Calculated properties

SrCaMn2O6 (space group I-42m, #121) was studied in r2SCAN+U, where its electron density of states mass equals 2.5 m_e, its effective density of conduction states at 300 K equals 1e+20 per cm³, its distance to the next conduction band of its spin equals 0.03 eV, its hole mass equals 1.8 m_e, its hole density of states mass equals 5.5 m_e and its effective density of valence states at 300 K equals 3.3e+20 per cm³.
In the lab, MgPd2Sb (Fm-3m) shows a Debye temperature of 250 K (polycrystal, calorimetric, T³ term of heat capacity below 3 K). MgPd2Sb (space group Fm-3m, #225) was studied in r2SCAN (remark: metallic, and in good metals electrons carry most of the heat), where its electronic thermal conductivity by Wiedemann Franz at 300 K equals 25 W/(m K), its bulk over shear modulus equals 3.87, its longitudinal sound speed equals 4.28 km/s, its transverse sound speed equals 1.87 km/s, its mean sound speed equals 2.12 km/s, its Debye temperature equals 245 K and its minimum lattice thermal conductivity equals 0.67 W/(m K).
VFe4Rh (space group F-43m) was studied in r2SCAN, where its reflectance (450 nm) equals 53 %, its reflectance (550 nm) equals 59 %, its reflectance (633 nm) equals 59 % and its reflectance (650 nm) equals 60 %.
BaPb3-type yttrium trialuminide was studied in r2SCAN, where its plasma frequency equals 4.14 eV, its rms Fermi velocity equals 6.41 ×10⁵ m/s, its resistivity times mean free path equals 19.4 ×10⁻¹⁶ Ω m², its lowest plasma frequency equals 4.05 eV, its highest plasma frequency equals 4.32 eV and its resistivity times mean free path along best axis equals 18.6 ×10⁻¹⁶ Ω m².
Within r2SCAN+rVV10, CsKCd2BiSb (space group P3m1, #156) is found to have a mean Bader basin volume (Cs) of 42.3 Å³, a mean Bader basin volume (K) of 22.7 Å³, a mean Bader basin volume (Cd) of 31.0 Å³, a mean Bader basin volume (Bi) of 49.7 Å³ and a mean Bader basin volume (Sb) of 48.6 Å³.
Within r2SCAN, SrIrGa5 (space group P4/mmm) is found to have a mean Bader charge (Sr) of 1.21 e, a mean Bader charge (Ir) of -1.42 e and a mean Bader charge (Ga) of 0.04 e.
AgIn2GaSn (space group P4/nmm, #129) was studied in r2SCAN, where its nearest neighbours (Ga–Ga) equals 2.78 Å, its nearest neighbours (Ag–In) equals 2.79 Å and its nearest neighbours (Ga–Sn) equals 3.03 Å.
La5Al2Se2 (space group Cmce, #64) was studied in r2SCAN+rVV10, where its magnetisation equals 0.037 T and its spin polarisation at Fermi level equals -7 %.